Crystal & Space group & Theory & Volume [Å³ per atom] & experimental value \\
\hline
Mg$_2$RhSi$_2$ & C2/m, monoclinic & DFT (r2SCAN) & 16.7 & - \\
TbNi2B2C & I4/mmm & DFT (r2SCAN) & 10.8 & volume = 10.96 Å³/atom (diffraction) \\
Ti$_3$CdC$_2$ & P6$_3$/mmc, hexagonal & DFT (r2SCAN) & 13.3 & - \\
ordered Mg$_{0.5}$Zn$_{0.5}$Te & P$\bar{4}$m2, tetragonal & hybrid DFT (HSE06) & 31.4 & - \\